First-principles data

| formula | symmetry | case | lab value | method | remark | result |
|---|---|---|---|---|---|---|
| cubic OSTi | P2₁3, #198 | - | - | PET-OMAD-S (machine-learned potential) | - | V/N 12.9 Å³ per atom |
| tetragonal BInN₂ | P4̄m2, #115 | -1% equibiaxial strain in (001) | - | GW (G₀W₀@PBE) | - | calculated smallest valence-to-conduction band gap at the same k-point 1.494 eV |
| trigonal CHfN₂Ta₂ | P3m1, #156 | - | - | GGA-PBEsol | without LO-TO splitting | highest-frequency Γ mode without LO–TO splitting 652 1/cm |
| rock-salt calcium sulphide | - | under 2 GPa pressure | CaS (Fm-3m) at ambient pressure: bulk modulus 64 GPa | GGA-PBEsol | - | bulk modulus B_0 70 GPa |
| NaNCO | R3m | +1.5% biaxial strain in the (0001) plane, other dimensions held | - | LDA | - | m_e* 0.65 m_0 |
| B2 CuY | - | - | - | GGA-PBEsol | - | V/N 20.1 Å³ per atom |
| fluorite-type niobium dihydride | Fm3̄m, #225 | +1.2% uniaxial deformation along [001] | - | PET-OMat-S (machine-learned potential) | - | lowest Γ-point phonon frequency excluding acoustic modes (imaginary reported as negative) 1073 1/cm |
| tetragonal sodium plumbite | I4/mmm, #139 | - | - | SevenNet-l3i5 (machine-learned potential) | - | bulk modulus B_0 30 GPa |
| wurtzite aluminium phosphide | - | - | - | GGA-PBE | - | m_e* 0.32 m_0 |
| tetragonal calcium disilicide | I4₁/amd, #141 | - | CaSi2 (C12, R-3m): formation enthalpy -151 kJ/mol (298 K) | r²SCAN | - | ΔE_f -0.41 eV per atom |
| indium(III) phosphide | - | +1.5% equibiaxial strain in (001) | - | PET-MAD-S 1.6 (machine-learned potential) | - | ΔE vs. the undeformed cell 2.776 meV per atom; direction-averaged in-plane stress σ_ip (positive for tension) 1.151 GPa |
| hexagonal AuCd | P6₃/mmc, #194 | in the unit cell of AuSn | - | GGA-PBEsol | - | mean nearest-neighbor separation 2.816 angstrom; mean distance between the cadmium site and the 6 closest atoms 2.861 angstrom |
| cubic vanadium metal | Im3̄m, #229 | - | volume 13.73 Å³/atom (diffraction) | GGA-PBEsol | - | V/N 13.0 Å³ per atom |
| trigonal ordered Sc₀.₅Al₀.₅N | P3m1, #156 | +2.4% equibiaxial strain in (0001) | - | GW (G₀W₀@PBE) | - | calculated E_g 3.81 eV |
| tetragonal tantalum diarsenide | I4/mmm, #139 | - | - | GGA-PBEsol | - | intrinsic resistivity at 300 K 13.3 μΩ·cm |
| TiW2 | I4/mmm | - | - | GGA-PBE | - | (ρλ)_ab 5.610 10⁻¹⁶ Ω m²; ρλ along the c-axis 12.67 10⁻¹⁶ Ω m² |
| TiTaNbC3 | I4mm | - | - | GGA-PBEsol | - | ΔE_f -0.78 eV per atom |
| rock-salt SrS | Fm-3m | - | band gap 4.32 eV (an indirect gap, at an unstated temperature) | B3LYP | - | calculated E_g 4.26 eV |
| tetragonal CHfN₂Ti₂ | I4/mmm, #139 | - | - | PET-OMat-S (machine-learned potential) | - | bulk modulus B_0 253 GPa |
| WTiC2 | P-6m2 | - | - | r²SCAN | - | phonon resistivity ρ_ph perpendicular to c at room temperature 64.19 μΩ·cm; phonon resistivity ρ_ph parallel to c at room temperature 120.9 μΩ·cm; λ_ep 0.915; electron mean free path at room temperature 1.908 nm |
| hexagonal C₂V | P6/mmm, #191 | in the unit cell of VB₂ | - | r²SCAN | doubtful; without LO-TO splitting | highest-frequency Γ mode without LO–TO splitting 420 1/cm |
| zinc-blende beryllium selenide | - | - | - | GFN1-xTB (tight binding) | - | V/N 17.0 Å³ per atom |
| TaNbRu2 | P4/mmm | - | - | GGA-PBEsol | - | elastic-constant Debye temperature T_D 353.4 K |
| cubic trinickel silicide | Pm3̄m, #221 | - | - | LDA | doubtful | density of electronic states g(E) within roughly 0.2 eV on either side of the Fermi level 0.441 states/eV per atom |
| half-Heusler BiCoZr | - | - | - | PET-OMAD-S (machine-learned potential) | - | V/N 19.3 Å³ per atom |
| C15 TaV₂ | - | +2% equibiaxial strain in (001) | - | GGA-PBEsol | - | phonon resistivity ρ_ph perpendicular to c at room temperature 87.64 μΩ·cm; phonon resistivity ρ_ph parallel to c at room temperature 75.75 μΩ·cm; λ_ep 0.779; electron mean free path at room temperature 1.729 nm |
| Cr3Si-type HgTi₃ | - | - | - | GGA-PBEsol | - | ΔE_f -0.20 eV per atom |
| orthorhombic Ni₂Si₂Zr | Fmmm, #69 | - | - | LDA | - | density of electronic states g(E) within roughly 0.4 eV on either side of the Fermi level 0.593 states/eV per atom |
| zinc-blende cadmium(II) sulfide | F4̄3m, #216 | -2.25% equibiaxial strain in (111) | unstrained CdS (wurtzite, zincblende): hole mass 0.8 m_e (300 K) | GGA-PBE | - | hole eff. mass (directional harmonic avg.) 0.301 m_0; ΔE vs. the undeformed cell 8.342 meV per atom; direction-averaged in-plane stress σ_ip (positive for tension) -2.207 GPa |
| zvyagintsevite (PbPd₃) | - | - | - | GGA-PBEsol | - | calculated E_g 0.00 eV |
| LiScS2 | R-3m | +0.75% uniaxial strain along [1-100] | - | PET-MAD-S 1.6 (machine-learned potential) | - | V/N 18.0 Å³ per atom |
| hexagonal close-packed yttrium | - | - | band gap 0 eV (α, a metal, no gap) | GGA-PBEsol | - | calculated E_g 0.00 eV |